First-principles data

SrSi₂ (P6₃/mmc) by phonons alone in r2SCAN, at 300 K -> mean free path of electrons at 300 K in r2SCAN 9.2 nm
SnAg₂Te₃ (Cmc2₁) by HSE -> calculated band gap 0.62 eV [expt.: SnAg2Te3 (phase not stated): band gap = 0.08 eV (electrical)]
Ta2CoNi4 (C2/m), pair: Co Ni by PET-OMATPES, in a cluster expansion on structures that the potential relaxed and DFT didn't (remark: not scaled to DFT) -> ordering energy by a learned potential's cluster expansion, scaled to DFT 4 meV per atom
FeSc₃ (Cmcm) by r²SCAN -> bulk modulus 61 GPa
Cd₆TeO₆F₆ (R3̄) by r²SCAN -> net magnetic moment 0.00 μB per atom
HfCa₂O₄ (Pbam), temperature: 300 by HSE -> lattice thermal conductivity along c at 300 K by the Boltzmann equation in HSE06 13.97 W/(m K)
Ag₃Ge₂Si₃P₆ (I4̄3m), temperature: 900, bands: hse06, carriers: holes, doping: 19 by strained cells' levels (r2SCAN, without spin-orbit coupling) -> holes' deformation potential 2.6 eV
IrRhMg₂O₆ (R3) by r²SCAN -> largest atomic moment 0.67 μB, magnetisation 0.23 T, size of the spin polarisation at Fermi level 100 %, lead of parallel spins over the best other order 39 meV per magnetic atom
Ge₅Te₆ (Cc), (100) surface by r²SCAN (remark: may be polar) -> surface energy 0.22 J/m²
PdNiO₃ (R3̄) by r2SCAN+U -> volume 10.3 Å³ per atom
Ru₆ThY₂ (R3̄m) by r²SCAN (remark: the magnetic order is undecided) -> net magnetic moment 0.03 μB per atom
Mo4N3H (P63/mmc), (10-11) surface by GGA-PBEsol -> surface energy 2.47 J/m²
BaSrHgSn (F-43m) by r2SCAN's bands fitted to HSE06's (with spin-orbit coupling) -> band gap of the bands used, in HSE06 with spin-orbit coupling 0.22 eV
WSnTiO₆ (Pna2₁) by r2SCANh -> formation energy -2.39 eV per atom
InBiTl₂Se₄ (R3̄m), (011̄8) surface by r²SCAN -> ionization potential 4.59 eV
Cu4ZnFeGe2S8 (Amm2) by r²SCAN -> net magnetic moment 0.00 μB per atom
PtFe₂NaO₄ (P3̄m1) by r2SCAN+U -> density 7.34 g/cm³, energy above competing phases 58 meV/atom, states at Fermi level 0.06 per eV per atom
Ga₄ZnTaHfGe (Pmm2) by r²SCAN -> net magnetic moment 0.00 μB per atom
orthorhombic Ba₂SiO₄ (Pnma) by r2SCAN0 -> volume 15.8 Å³ per atom [expt.: volume = 15.84 Å³/atom (diffraction)]
CsSi₈H (P2₁/m) by r²SCAN -> shear modulus 46 GPa, Young's modulus 111 GPa
ordered LaAlTe₀.₅Se₂.₅ (Amm2) by r2SCAN+D4 -> density 5.88 g/cm³, energy above competing phases 99 meV/atom
YZrTiN3 (P3m1) by GGA-PBEsol -> formation energy -1.85 eV per atom
wurtzite SiC, temperature: 300 by Boltzmann equation in the hybrid HSE06 -> mean lattice thermal conductivity at 300 K by the Boltzmann equation in HSE06 529.87 W/(m K), lattice thermal conductivity in its worst direction at 300 K by the Boltzmann equation in HSE06 481.47 W/(m K), ratio of the best direction's lattice thermal conductivity to the worst's at 300 K by the Boltzmann equation in HSE06 1.15, mean width of the phonons, as a share of their frequency, at 300 K by the Boltzmann equation in HSE06 0.13 %, share of the lattice thermal conductivity that is tunnelling between modes at 300 K by the Boltzmann equation in HSE06 0.01 % [expt.: SiC (phase not stated): thermal conductivity = 5 W/(cm K), or 500 W/(m K) (approximate value)]
Sn₂₁Au₂₁Pt₄Sc₂₅Sb₄ (R3m) by r2SCAN+rVV10 -> formation energy -0.92 eV per atom
NbV₃O₂₀P₄ (Pm) by r2SCAN+U -> shear modulus 39 GPa, Young's modulus 96 GPa
LiAlSi2C3 (Cmc21), carriers: holes by PBEsol, with the gap widened to HSE06's -> electronic permittivity with the gap widened to HSE06's 6.8, static permittivity with the gap widened to HSE06's 12.1
TaKSi₂O₇ (P4bm), gap: own, wavelength: 589, thickness: 500 by r2SCAN with independent particles and r2SCAN's gap, at long wavelengths -> long-wave refractive index by independent particles 1.75, long-wave birefringence by independent particles 0.077
Sr₂Ba₂AsPH₂ (P2₁), (102) surface by r2SCAN+rVV10 -> ionization potential 3.20 eV
Ba3SnS (Cmcm) by r2SCAN+rVV10 -> volume 40.4 Å³ per atom
tugarinovite (MoO₂), (111̄) surface by r²SCAN -> surface energy 1.73 J/m²
Si₃PON₅ (Pc) by derived from first-order quasi-harmonic phonons in HSE06 (with r2SCAN's k-mesh correction) -> thermoelastic relaxation strength at 300 K by HSE06 0.07 parts per thousand
ordered IrGe₀.₂₅Si₀.₇₅ (Pm) by r²SCAN -> spin polarisation of the current, negative for the minority spin 0.00 %, lowest plasma frequency of any direction 2.24 eV, highest plasma frequency of any direction 6.31 eV, resistivity times mean free path 14.0 10⁻¹⁶ Ω m², resistivity times mean free path, along the best axis 7.6 10⁻¹⁶ Ω m², resistivity times mean free path, along the worst axis 36.7 10⁻¹⁶ Ω m²